First-principles data

Task: estimate the DFT-HSE06 result for Nb2Mg3O8 in C2/m.
Answer: lattice parameter a 10.45 Å, cell length b 6.077 Å, cell parameter along the c axis 5.174 Å, density ρ 4.199 g cm⁻³, average nearest-neighbor distance ⟨d_NN⟩ 1.900 Å and angle between the a and c axes of the conventional cell 111.5 deg

Q: What does DFT-r2SCAN give for Cu2Mg2CsAs3 in Pmmm?
A: The lattice parameter a is 3.953 Å, the cell length b is 4.355 Å, the cell parameter along the c axis is 10.89 Å, the density ρ is 4.722 g cm⁻³, the average nearest-neighbor distance ⟨d_NN⟩ is 2.685 Å and the shortest Mg–neighbor distance in the first coordination shell is 2.558 Å.

Task: estimate the DFT-PBEsol result for CrCoCuIn in P4/nmm.
Answer: lattice parameter a 4.154 Å, cell parameter along the c axis 6.260 Å, density ρ 8.896 g cm⁻³ and average nearest-neighbor distance ⟨d_NN⟩ 2.551 Å

Task: estimate the DFT-PBEsol result for orthorhombic indium monosulfide.
Answer: lattice parameter a 4.386 Å, cell length b 10.67 Å, cell parameter along the c axis 3.949 Å, density ρ 5.276 g cm⁻³ and average nearest-neighbor distance ⟨d_NN⟩ 2.516 Å
As measured, InS (Pnnm) has a = 4.451, b = 10.65, c = 3.946 Å (orthorhombic, single crystal, 275 K, single-crystal X-ray diffraction, on the paper's own axes) and a density of 5.18 g/cm³.

Q: What does DFT-r2SCAN give for Mg3PdAu5Zn3 in Imm2 (+1.5% uniaxial strain along [100])?
A: The lattice parameter a is 4.537 Å, the cell length b is 13.50 Å, the cell parameter along the c axis is 6.342 Å, the density ρ is 11.63 g cm⁻³, the average nearest-neighbor distance ⟨d_NN⟩ is 2.719 Å and the shortest Pd–neighbor distance in the first coordination shell is 2.697 Å.

Task: estimate the DFT-r2SCAN result for Ga3Au4MgCa2 in P-4m2.
Answer: lattice parameter a 4.367 Å, cell parameter along the c axis 10.87 Å, density ρ 8.826 g cm⁻³ and average nearest-neighbor distance ⟨d_NN⟩ 2.713 Å

Task: estimate the r2SCAN+D3(BJ) result for ordered HfTe1.25S0.75 in Cm.
Answer: lattice parameter a 13.25 Å, cell length b 7.653 Å, cell parameter along the c axis 6.680 Å, density ρ 7.109 g cm⁻³, average nearest-neighbor distance ⟨d_NN⟩ 2.675 Å and angle between the a and c axes of the conventional cell 92.80 deg

Q: What does DFT-HSE06 give for AuNa2K3O2Te in P-4m2 (biaxially strained by +1% in the (001) plane)?
A: The lattice parameter a is 5.186 Å, the cell parameter along the c axis is 9.174 Å, the density ρ is 3.498 g cm⁻³, the average nearest-neighbor distance ⟨d_NN⟩ is 2.492 Å, the shortest O–neighbor distance in the first coordination shell is 1.994 Å and the longest O–X distance (X = first-shell neighbor) is 1.994 Å.